Simulation summary

Q: What does r²SCAN give for C8H11Br3Ti (P-1, No. 2)?
A: The band gap Eg neglecting spin-orbit coupling (r2SCAN) is 2.39 eV.

Task: estimate the r²SCAN result for Li6Nb2O7 (P-1).
Answer: band gap Eg neglecting spin-orbit coupling (r2SCAN) 0.43 eV

Task: estimate the r²SCAN result for C5H13NO7 (P2_1, No. 4).
Answer: band gap Eg neglecting spin-orbit coupling (r2SCAN) 5.03 eV

Task: estimate the r²SCAN result for Sb3O2F5 (P2/c, No. 13).
Answer: band gap Eg neglecting spin-orbit coupling (r2SCAN) 4.13 eV

Task: estimate the r²SCAN result for InRhTeO6 (P-31c, No. 163).
Answer: band gap Eg neglecting spin-orbit coupling (r2SCAN) 1.12 eV

Q: What does r²SCAN give for Ca3Ce2ThN6 (C2/m, No. 12)?
A: The band gap Eg neglecting spin-orbit coupling (r2SCAN) is 1.51 eV.

Q: What does r²SCAN give for CaGeO3 wollastonite?
A: The band gap Eg neglecting spin-orbit coupling (r2SCAN) is 4.28 eV.

Q: What does r²SCAN give for NaNbF6 (R-3, No. 148)?
A: The band gap Eg neglecting spin-orbit coupling (r2SCAN) is 6.22 eV.

Q: What does r²SCAN give for C11H12O5N2 (P1, No. 1)?
A: The band gap Eg neglecting spin-orbit coupling (r2SCAN) is 2.78 eV.

Task: estimate the r²SCAN result for Rb2Hg(CN)4 (Fd-3m).
Answer: band gap Eg neglecting spin-orbit coupling (r2SCAN) 6.38 eV

Q: What does r²SCAN give for Si2O3Cl2 (R-3, No. 148)?
A: The band gap Eg neglecting spin-orbit coupling (r2SCAN) is 6.37 eV.

Task: estimate the r²SCAN result for VO2F (P1).
Answer: band gap Eg neglecting spin-orbit coupling (r2SCAN) 1.89 eV

Task: estimate the r²SCAN result for C21H14N2O2 (P-1, No. 2).
Answer: band gap Eg neglecting spin-orbit coupling (r2SCAN) 1.31 eV

Q: What does r²SCAN give for Ba(SH)I (P63mc)?
A: The band gap Eg neglecting spin-orbit coupling (r2SCAN) is 4.18 eV.

Task: estimate the r²SCAN result for Rb5ClF4 (C2/m, No. 12).
Answer: band gap Eg neglecting spin-orbit coupling (r2SCAN) 5.73 eV

Q: What does r²SCAN give for Ca3CdS4 (P4/mmm, No. 123)?
A: The band gap Eg neglecting spin-orbit coupling (r2SCAN) is 2.11 eV.

Q: What does r²SCAN give for BaGeAs2 (C2/c, No. 15)?
A: The band gap Eg neglecting spin-orbit coupling (r2SCAN) is 0.90 eV.

Task: estimate the r²SCAN result for C7H8O3 (P-1).
Answer: band gap Eg neglecting spin-orbit coupling (r2SCAN) 3.31 eV

Task: estimate the r²SCAN result for PbBiO2F (P3m1, No. 156).
Answer: band gap Eg neglecting spin-orbit coupling (r2SCAN) 2.55 eV

Q: What does r²SCAN give for Al4(P2S6)3 (C2, No. 5)?
A: The band gap Eg neglecting spin-orbit coupling (r2SCAN) is 2.57 eV.

Q: What does r²SCAN give for Rb4PbU3O12 (Im-3m, No. 229)?
A: The band gap Eg neglecting spin-orbit coupling (r2SCAN) is 1.91 eV.

Task: estimate the r²SCAN result for Bi2MoO4(TeO3)2 (C2/c, No. 15).
Answer: band gap Eg neglecting spin-orbit coupling (r2SCAN) 2.63 eV

Q: What does r²SCAN give for YBiO3 (Pnma, No. 62)?
A: The band gap Eg neglecting spin-orbit coupling (r2SCAN) is 3.35 eV.
As measured, YBiO3 (defective fluorite-type cubic, Fm-3m) has a smallest direct gap of 3.6 eV (film, spectroscopic ellipsometry and optical transmission).

Task: estimate the r²SCAN result for C8H20N2O2S (C2/c).
Answer: band gap Eg neglecting spin-orbit coupling (r2SCAN) 5.92 eV

Q: What does r²SCAN give for CsLiAg2Cl4 (I-42m, No. 121)?
A: The band gap Eg neglecting spin-orbit coupling (r2SCAN) is 2.26 eV.

Task: estimate the r²SCAN result for LaTaON2 (P1).
Answer: band gap Eg neglecting spin-orbit coupling (r2SCAN) 1.68 eV
In experiments on LaTaON2 (C2/m), the band gap is 1.99 eV (powder, diffuse reflectance).

Task: estimate the r²SCAN result for RbK3P2O7 (C222_1, No. 20).
Answer: band gap Eg neglecting spin-orbit coupling (r2SCAN) 4.89 eV

Task: estimate the r²SCAN result for Ba6Lu2Mo3O18 (R-3m, No. 166).
Answer: band gap Eg neglecting spin-orbit coupling (r2SCAN) 2.27 eV

Task: estimate the r²SCAN result for CaBi2O5 (C2/c).
Answer: band gap Eg neglecting spin-orbit coupling (r2SCAN) 0.16 eV

Q: What does r²SCAN give for SrHfF6 (Cmme, No. 67)?
A: The band gap Eg neglecting spin-orbit coupling (r2SCAN) is 8.04 eV.

Q: What does r²SCAN give for NaAg2HCl4 (Fmm2)?
A: The band gap Eg neglecting spin-orbit coupling (r2SCAN) is 1.76 eV.

Task: estimate the r²SCAN result for BaAgBr3 (C2/m, No. 12).
Answer: band gap Eg neglecting spin-orbit coupling (r2SCAN) 3.36 eV